3C-carborundum, +1% biaxial strain in the (111) plane / GW (G0W0@LDA) / calculated lowest direct band-gap energy E$_{dir}$ 5.575 eV; vs observed: unstrained SiC (3C, F-43m): smallest direct gap 6.0 eV (298 K)
MnCoPdCu (Pmm2) / PBE / volume per atom 13.2 Å³/atom
PbSnSTe (R3m), -1% biaxial strain in the (0001) plane / PBEsol / volume per atom 28.0 Å³/atom
manganese monoarsenide (Pnma), -1.5% biaxial strain in the (001) plane / PBEsol / mean density of states in a window of roughly ±0.2 eV centred on E$_F$ 0.524 states/eV per atom / spin polarisation in the vicinity of the Fermi level -46.53 % / maximum local spin moment 1.612 μ_B / E$_{strain}$ 5.007 meV atom⁻¹ / direction-averaged in-plane stress σ$_{ip}$ (positive for tension) -4.148 GPa; vs observed: unstrained MnAs (P63/mmc): ordered moment 3.3 μB (for Mn, at 4 K, by neutron diffraction)